FePt₆Ni (#123), (001) in-plane biaxial strain of -1% by PBEsol+DMFT → calculated band gap 0.0 eV
K₄InBrCl₄ (#8), (001) in-plane biaxial strain of +1.2% by r²SCAN → calculated band gap 3.6 eV
Fr₂CuCl₅ (#123), (001) in-plane biaxial strain of +1.5% by HSE06 → calculated band gap 0.0 eV
ScZr₂NbC₄ (#10) by PBEsol+DMFT → largest lasting moment of a d shell in the paramagnet 0.000 μB, largest instantaneous moment of a d shell 1.633 μB, mass enhancement of the quasiparticles 1.009
SiO2 (P21/c) by HSE06 → calculated smallest direct gap 7.445 eV, hole mass (harmonic mean over directions) 3.236 m_e; vs experimental value: SiO2 (P42/mnm): optical gap = 8.75 eV (single crystal, 290 K, optical absorption threshold)
P₃Cl₁₄Br (#87), uniaxial strain ε = -2% along [110] by r²SCAN → volume 26 Å³ per atom
Ba₂SrFeO₆ (#225) by optB88-vdW → magnetic moment 0.4 μB per atom
L12 PtNi₃, ferromagnetic order by HSEsol → magnetic moment 0.8 μB per atom; vs experimental value: PtNi3 (Cu3Au type, Pm-3m): saturation moment per atom = 0.415 μB (0 K, ordered state)
PbS2 (I4/mcm) by MS2 (remark: doubtful: it includes the strain energy of another functional's geometry) → formation energy -0.3 eV per atom
Cu₂CdSnSe₄ (#25) by GGA-PBEsol → reflectance at 589 nm 28.89 %, refractive index at 589 nm 2.960, extinction coefficient at 589 nm 0.983, refractive index at 193 nm 1.804, extinction coefficient at 193 nm 2.079
In₂CF₂ (#166) by r2SCAN+D3(BJ) → formation energy -1.0 eV per atom
Sc₂AsTe (#166), uniaxial strain ε = +1% along [112̄0] by r²SCAN → calculated band gap 0.0 eV
Mn₂CoSn (#216), pressure: 10 GPa by PBEsol+DMFT → calculated band gap 0.0 eV
Pb₂In₂S₃Po₂ (#164), (0001) in-plane biaxial strain of +1.6% by r2SCAN+rVV10 → strain normal to the (0001) plane -1.655 %
PtCu6Ga (P-6m2) by r2SCAN-L (remark: doubtful) → density of states within about 0.2 eV of the Fermi level 0.332 states/eV per atom
Au₂AgIn₂Sn (#160), (0001) in-plane biaxial strain of -3.6% by r²SCAN → volume 23 Å³ per atom
ZrSe2 (Pca21) by LDA → volume 22 Å³ per atom
Ni₃Ag₅ (#65), ferromagnetic order by MS-PBEl → density of states within about 0.4 eV of the Fermi level 0.882 states/eV per atom, largest spin moment on one atom 0.552 μB
Ta2CrFeRu2 (C2/m), +4.5% uniaxial strain along [100] by MACE-MPA-0 (machine-learned potential) → energy relative to the unstrained cell 17.84 meV/atom, uniaxial stress, positive in tension 8.455 GPa
BeCd₅Te₆ (#156) by PET-OMat-S (machine-learned potential) (remark: without LO-TO splitting) → highest zone-center phonon 444 cm⁻¹
LaTiAl₂O₆ (#123) by SevenNet-0 (machine-learned potential) → elastic constant C44 74.18 GPa, Poisson's ratio (Hill average) 0.320, longitudinal speed of sound in a polycrystal 7.884 km/s, transverse speed of sound in a polycrystal 4.057 km/s, elastic Debye temperature 622.9 K
MgMnO₂ (#11), sheared by +2.25% between the [100] and [010] axes by rigid-ion Morse (force field) → energy relative to the unstrained cell 1.377 meV/atom, shear stress 1.920 GPa
ordered In₀.₅Ga₀.₅N (#164) by MS2 → median energy of the optical transitions 5.596 eV
HfSnS₂Te₂ (#164), (0001) in-plane biaxial strain of -2% by HSE06+D3(BJ) → density of states within about 0.2 eV of the Fermi level 0.148 states/eV per atom
BaVS3 (Pm-3m), at 6 GPa by mBEEF (remark: doubtful) → volume 20 Å³ per atom; vs experimental value: BaVS3 (P63/mmc) at ambient pressure: volume = 22.06 Å³/atom (diffraction)
C4O2S4 (P21/c) by HSE06+D3 → calculated smallest direct gap 3.575 eV, hole mass (harmonic mean over directions) 3.987 m_e
In4AuSb5 (R-3m) by HSE06 → calculated band gap 0.0 eV
Sn₃TaTeSe₇ (#6) by LDA → density of states within about 0.4 eV of the Fermi level 0.384 states/eV per atom
SiP₂O₆F₂ (#147) by rev-vdW-DF2 → formation energy -2.5 eV per atom
C14H20CuF12N2O2 (P2/c) by HSE06+D3(BJ) → calculated band gap 3.8 eV
HfV8Mo2W (P3m1), at 10 GPa by SCAN → density of states within about 0.4 eV of the Fermi level 0.715 states/eV per atom
CaZrO₃ (#38) by r²SCAN → hole mass (harmonic mean over directions) 1.548 m_e, median energy of the optical transitions 8.326 eV